* A15 Ta3Au: PET-MAD-S 1.6 (machine-learned potential) average volume per atom 17.7 A^3/atom [expt.: volume 17.78 Å³/atom (diffraction)]
* tetragonal U2NBiS2 (space group #115): SevenNet-0 (machine-learned potential) average volume per atom 19.8 A^3/atom
* rhombohedral Zr2V2C3 (space group #160): DFT-PBEsol average volume per atom 12.0 A^3/atom
* orthorhombic Cd8S3O2SeTe2 (space group #25): DFT-PBEsol average volume per atom 24.8 A^3/atom
* tetragonal MgLa2CoC (space group #123), 2 GPa: DFT-PBEsol average volume per atom 20.6 A^3/atom
* Mg2CuGaSe4 (space group I-4), at 4 GPa: MS-B86bl average volume per atom 23.0 A^3/atom
* NiPd4In (space group Cmmm): r²SCAN+rVV10 average volume per atom 14.8 A^3/atom
* cubic indium(III) telluride (In2Te3) (space group #216): BEEF-vdW average volume per atom 38.8 A^3/atom [expt.: volume 35.18 Å³/atom (diffraction)]
* In2SeS (space group Cm): PET-OMat-S+D3(BJ) (machine-learned potential) (remark: doubtful: it relaxed to a cell whose proportions differ from the given one's by over 8%) average volume per atom 24.1 A^3/atom
* tetragonal MgTl2HfTe4 (space group #121): DFT-r2SCAN average volume per atom 34.2 A^3/atom
* Mg7Tl (space group P-6m2): SCAN average volume per atom 22.1 A^3/atom
* tetragonal FePt4Pd3 (space group #139): r²SCAN-L average volume per atom 15.2 A^3/atom
* Li4OBr2 (space group I4/mmm), -1% biaxial strain in the (110) plane: DFT-PBEsol average volume per atom 14.4 A^3/atom
* LaCrC2 (space group Amm2): PET-OMat-S (machine-learned potential) average volume per atom 14.5 A^3/atom
* CaO (space group Pm-3m), at 6 GPa: rigid-ion Morse (force field) average volume per atom 11.5 A^3/atom [expt.: CaO (Fm-3m) at ambient pressure: volume 13.92 Å³/atom (298 K, diffraction)]
* V6TeSe (space group P3), at 12 GPa: DFT-PBEsol average volume per atom 12.8 A^3/atom
* trigonal TaMoSSe3 (space group #164), 8 GPa: DFT (LDA) average volume per atom 17.5 A^3/atom
* rhombohedral Ga3In4As4Sb3 (space group #160): DFT-r2SCAN average volume per atom 28.7 A^3/atom
* trigonal WMo2O8 (space group #164): rev-vdW-DF2 average volume per atom 15.6 A^3/atom
* monoclinic Ge2BiIn3Te8 (space group #6): rev-vdW-DF2 average volume per atom 30.6 A^3/atom
* MoNbGe2 (space group P-6m2), at 5 GPa: DFT-r2SCAN average volume per atom 17.1 A^3/atom
* hexagonal cadmium oxide (CdO) (space group #186), 16 GPa: DFT-r2SCAN average volume per atom 13.6 A^3/atom [expt.: CdO (Fm-3m) at ambient pressure: volume 12.94 Å³/atom (diffraction)]
* cubic uranium dialuminide (UAl2) (space group #227): DFT-r2SCAN (remark: doubtful) average volume per atom 19.0 A^3/atom
* orthorhombic Ti3Co3IrAl (space group #20): PET-OMat-S (machine-learned potential) average volume per atom 13.5 A^3/atom